r2SCAN meta-GGA run on Na2Zn(CO3)2 (R-3) finished: V/N = 10 Å³ per atom
r²SCAN+rVV10 run on Cs2LiYI6 (Fm-3m) finished: V/N = 42 Å³ per atom
r2SCAN meta-GGA run on zinc-blende beryllium telluride finished: V/N = 23 Å³ per atom
r2SCAN meta-GGA run on scheelite-type BaMoO4 (I41/a) finished: V/N = 17 Å³ per atom; vs observed: volume = 16.67 Å³/atom (298 K, diffraction)
r2SCAN meta-GGA run on Ru2NbAl (Fm-3m) finished: V/N = 15 Å³ per atom; vs observed: volume = 14.43 Å³/atom (diffraction)
r2SCAN meta-GGA run on NaTlO2 (R-3m) finished: V/N = 13 Å³ per atom
r2SCAN meta-GGA run on WRh3 (P6_3/mmc) finished: V/N = 14 Å³ per atom; vs observed: volume = 14.00 Å³/atom (diffraction)
r2SCAN meta-GGA run on HfBeSi (P6_3/mmc) finished: V/N = 14 Å³ per atom
r2SCAN meta-GGA run on CeHg2Cd (Fm-3m) finished: V/N = 25 Å³ per atom
r2SCAN meta-GGA run on Sc5Pt9Si7 (P-6) finished: V/N = 16 Å³ per atom
r2SCAN meta-GGA run on NaZnAs (P4/nmm) finished: V/N = 20 Å³ per atom
r2SCAN meta-GGA run on Ca2YNbO6 (P21/c) finished: V/N = 13 Å³ per atom